DFT results

[r2SCAN] ordered Hf0.125Zr0.875N in C2/m, Nb_Zr (site 2 of 4), 1 out of 14: unit-cell parameter a = 11.19 angstrom, unit-cell edge length b = 6.458 angstrom, unit-cell edge length c = 5.597 angstrom, average nearest-neighbor distance at the 6-coordinate dopant site = 2.308 angstrom, atomic volume change ΔΩ/Ω0 = -0.671 %
[PBE0+D3(BJ)] Al2 In2 N6 Sc1 Y1 in Pm: calculated band gap = 3.49 eV
[PBE] Al1 Ga1 Sr1 Te4 in I222, La_Sr, 1 out of 4: unit-cell parameter a = 6.768 angstrom, unit-cell edge length b = 8.272 angstrom, unit-cell edge length c = 8.306 angstrom, average nearest-neighbor distance at the 8-coordinate dopant site = 3.418 angstrom, atomic volume change ΔΩ/Ω0 = -1.796 %
[PBEsol] Br5 Cl1 Ge1 Hg1, 2D sheet (remark: doubtful): ionization energy = 6.84 eV
[PBEsol] S5 Se1 Zn6 in P3m1, Br_S (site 4 of 5), 1 out of 15: substitution energy E_sub = 1.90 eV
[PBEsol] N1 O1 Ta1 in C2/m, (001) face, 6.4 Å thick film: EA = 4.18 eV
[HSE06@PBE] Al5 As5 In1 P1 in Cm, neutral In_Al (site 3 of 5), calculated in a cell of 36 atoms: calculated largest gap near EF = 1.914 eV, calculated HOMO-LUMO gap = 1.914 eV
[MACE-MPA-0 (machine-learned potential)] MnFeAl2 in P4/mmm, (110) surface, 8.1 Å film: surface formation energy = 1.79 J/m^2
[HSE06] NbSnS4, sheet (remark: doubtful: this k-mesh is coarse for a metal): work function Φ = 5.54 eV
[HSE06@PBE] WMoSe3Te in C2/m, sheet, 2 layers: EA = 3.26 eV
[PBEsol] W2GeSi3 in Cmmm, (010) surface, 4.0 Å film: near-Fermi-level density of states (DOS, window half-width ≈ 0.2 eV) = 1.081 states/eV per atom
[PBE] B1 In5 N6 in Cm, neutral N_i, calculated in a cell of 36 atoms: largest atomic shift in the host crystal = 0.803 angstrom
[PBE] ordered Nb0.5Ta0.5 in Cmmm, (100) face, 8.2 Å thick film: near-Fermi-level density of states (DOS, window half-width ≈ 0.2 eV) = 0.898 states/eV per atom
[PBE] Co2 Fe3 Ni1 in P4/mmm, Cu_Ni, 1 out of 4: near-Fermi-level density of states (DOS, window half-width ≈ 0.4 eV) = 0.938 states/eV per atom, spin polarization around the Fermi energy = -67.89 %, total spin moment per cell = 49.57 μ_B, highest spin magnetic moment among all atomic sites = 2.793 μ_B
[PBEsol] C1 Mo1 N1 Ta1 in P-6m2, Cl_N, 1 out of 8: near-Fermi-level density of states (DOS, window half-width ≈ 0.4 eV) = 0.442 states/eV per atom
[optB88-vdW] Sr2PdO3, (001) film, about 13 Å thick, with Ca for the outermost Sr: EA = 3.13 eV
[PBE+D3] MgZnO2 in P3m1: calculated direct band gap = 1.723 eV [experiment: MgZnO2 (alloy, P63mc): band gap 4.5 eV (film)]
[PBE] Cd6 Mg2 S3 Se5 in Cm: mh* (harmonic average over directions) = 0.344 m₀
[PBEsol] Fe1 Mn1 Ni1 in I4mm, (100) face, 3.6 Å thick film: work function Φ = 4.25 eV
[PBEsol] As1 Ga6 Sb5 in Cm (remark: doubtful: it includes the strain energy of another functional's geometry): E_f = -0.15 eV/atom
[PET-OMat-S (machine-learned potential)] Co1 Fe2 Ni1 in Imm2, (100) face, 4.9 Å thick film: surface formation energy = 2.31 J/m^2
[PBE] N1 W1 in P6_3mc: near-Fermi-level density of states (DOS, window half-width ≈ 0.4 eV) = 0.638 states/eV per atom
[PBE] rutile ZnF2, (110) face, 13.6 Å thick film: ionization energy = 8.29 eV
[r²SCAN+rVV10] C1 Ge1 Si2 in P3m1, As_C (site 1 of 2), 1 out of 8: near-Fermi-level density of states (DOS, window half-width ≈ 0.4 eV) = 0.116 states/eV per atom